We ran SevenNet-l3i5 (machine-learned potential) on Cs2TaOCl5 (I4mm) (remark: without LO-TO splitting) and found that its highest optical phonon frequency at Γ is 839 1/cm.
We ran r²SCAN on AlZn₂Zr (P4/mmm) (remark: without LO-TO splitting) and found that its highest optical phonon frequency at Γ is 256 1/cm.
In experiments on MgS (Fm-3m), the highest zone-centre phonon is 240 cm⁻¹ (infrared spectroscopy). When MgS (F4̄3m) is calculated with r²SCAN (remark: without LO-TO splitting), the highest optical phonon frequency at Γ is 339 1/cm.
We ran HSE06 on AgBaSrZn (F4̄3m) (remark: without LO-TO splitting) and found that its highest optical phonon frequency at Γ is 103 1/cm.